Computed values

We ran HSE on AgAu2Pd5 in Pbam and found that its density of states N(E) averaged over approximately EF ± 0.4 eV is 0.593 states/eV per atom.
We ran optB88-vdW on Pd2SrSb2(100) surface in P4/nmm (9.3 Å thick film) (remark: doubtful: it includes the strain energy of another functional's geometry) and found that its E_surf is 0.69 J/m2.
We ran HSE12 on Se-site As (As(Se)) (next to 1 Ga and 3 V) in GaCoV3Se8 in R3m (1 of 16 replaced) and found that its net spin magnetic moment per cell is 9 Bohr magnetons and its maximum site-projected spin moment is 1.768 Bohr magnetons.
When neutral Cu on the Ga site (Cu(Ga)) in Ga2Cu7Ca3 in C2/m (36-atom host supercell) is calculated with r²SCAN, the density of states N(E) averaged over approximately EF ± 0.4 eV is 0.450 states/eV per atom.
We ran HSE on a neutral Na-site vacancy (V(Na)) in In2AgNaTe4 in I-4 (32-atom host supercell) and found that its theoretical largest energy gap near the Fermi level is 1.386 eV and its theoretical electronic gap between occupied and empty levels is 0.000 eV.
When In2Te(110) surface in C2/m (12.4 Å thick film) is calculated with GGA-PBEsol, the theoretical energy band gap is 0.00 eV.
When La substituting for Sr (16-fold site) in Sr2Pd5P2 in P4/mmm (1 in 8) is calculated with HSE, the substitution energy E_sub is -1.25 eV.
We ran r²SCAN on a neutral Au vacancy (next to 4 In and 4 Sn) in Au3In4Sn2 in I-4m2 (45-atom cell, from the pure elements) (remark: doubtful) and found that its formation energy is 0.96 eV.
When Br substituting for S (site 1 of 7) in Nb2Mo2S7Se in P3m1 (1 in 21) is calculated with LDA, the density of states N(E) averaged over approximately EF ± 0.4 eV is 0.349 states/eV per atom.
When Rh-site Pt (Pt(Rh)) in Rh4CaP3 in P4/mmm (1 of 16 replaced) is calculated with HSE, the density of states N(E) averaged over approximately EF ± 0.4 eV is 0.273 states/eV per atom.
We ran HSE on Sb-site Hf (Hf(Sb)) (site 2 of 2) in a sheet of InBi3Sb2Te9 (1 of 4 replaced) and found that its work function Φ is 4.55 eV.
We ran HSE on TlAcSe2(11-20) surface in R-3m (6.8 Å thick film) and found that its IP is 4.25 eV.
We ran HSE on GaPd2SrSi(100) surface in P4/nmm (6.4 Å thick film) and found that its theoretical energy band gap is 0.00 eV.
When undoped LaSF (P4/nmm) is measured, the band gap is 2.8 eV (optical absorption edge). When F-site Br (Br(F)) in PbFCl-type lanthanum fluorosulfide (dopant: Br, 6.25%) is calculated with HSE, the theoretical largest energy gap near the Fermi level is 2.293 eV and the theoretical electronic gap between occupied and empty levels is 2.293 eV.
When a neutral Au-site vacancy (V(Au)) in GaAgAu2Ba in I-4m2 (25-atom host supercell) is calculated with HISS, the density of states N(E) averaged over approximately EF ± 0.4 eV is 0.394 states/eV per atom.
When a (100) film of AuAg4In (about 13 Å thick (on the ordered crystal's own axes), with Ni for the outermost Ag) is calculated with HSE, the work function Φ is 4.66 eV.
When AlTlAg2S4 in I-4 is calculated with LDA, the Hill shear modulus is 16.51 GPa, the Young's modulus (Voigt–Reuss–Hill average) is 45.91 GPa, the elastic stiffness c11 is 84.63 GPa, the elastic stiffness c12 is 64.74 GPa, the elastic stiffness c13 is 62.49 GPa and the elastic stiffness c33 is 79.80 GPa.
When a neutral Ba-site vacancy (V(Ba)) (next to 2 Au and 10 Zn) in Zn3AuBa2 in Fmmm (36-atom host supercell) is calculated with GGA-PBEsol, the density of states N(E) averaged over approximately EF ± 0.4 eV is 0.654 states/eV per atom.
When CuNiYLa in F-43m is calculated with LDA (remark: doubtful: it includes the strain energy of another functional's geometry), the formation energy per atom is -0.16 eV atom⁻¹.
When NiTiSi(10-10) surface in P-62m (15.7 Å thick film) is calculated with HSE, the theoretical energy band gap is 0.00 eV.
As measured, CaH2 (Pnma) has a formation enthalpy of -181.5 kJ/mol (orthorhombic). When orthorhombic calcium hydride is calculated with SevenNet-l3i5+D3(BJ) (machine-learned potential), the formation energy per atom is -0.64 eV atom⁻¹.
When O-site Cl (Cl(O)) (site 2 of 2) in a sheet of CoSb2O3Br2 (1 of 12 replaced) is calculated with BEEF-vdW (remark: not the ground state; doubtful), the work function Φ is 4.51 eV.
We ran MGGAC on Ca3Ag2Zn in P4/mmm and found that its density of states N(E) averaged over approximately EF ± 0.2 eV is 0.726 states/eV per atom.
When ordered NpAs0.75P0.25 in Im-3m is calculated with r²SCAN, the atomic volume is 22.5 Å^3/atom.
We ran GGA-PBEsol on Si2CGe in Cm and found that its density of states N(E) averaged over approximately EF ± 0.4 eV is 0.218 states/eV per atom.
We ran r²SCAN on NiPt3 in I4/mmm and found that its density of states N(E) averaged over approximately EF ± 0.2 eV is 1.268 states/eV per atom, its mean Fermi velocity ⟨vF⟩ is 3.155 10⁵ m/s, its near-EF spin polarization is -40.40 % and its maximum site-projected spin moment is 0.922 Bohr magnetons.
We ran HSE on Au-site Ag (Ag(Au)) in B11 AuTi (dopant: Ag, 6.25%) and found that its density of states N(E) averaged over approximately EF ± 0.4 eV is 0.384 states/eV per atom.
When neutral interstitial Mg (Mg(i)) in Ni4MgCa2Sb3 in P-4m2 (30-atom supercell, referenced to the pure elements) is calculated with r²SCAN, the formation energy is 2.11 eV.
We ran LDA on the (001) surface of Ca4PbTe5 in I4/mmm (15.8 Å film) and found that its electron affinity (EA) is 3.58 eV.
When a neutral Rh-on-Ga antisite (site 1 of 3) in HfRh4Ga3 in P4/mmm (32-atom cell) is calculated with r²SCAN, the mean outward NN displacement Δr around the defect is 0.072 angstrom and the maximum atomic displacement in the host lattice is 0.115 angstrom.
We ran HSE on In-site Si (Si(In)) in In3Ni3Mg2 in P63/mcm (1 of 12 replaced) and found that its density of states N(E) averaged over approximately EF ± 0.4 eV is 0.270 states/eV per atom.
When S-site P (P(S)) in GaBiO2S in P4mm (1 of 6 replaced) is calculated with SevenNet-0 (machine-learned potential), the substitution energy E_sub is 1.85 eV.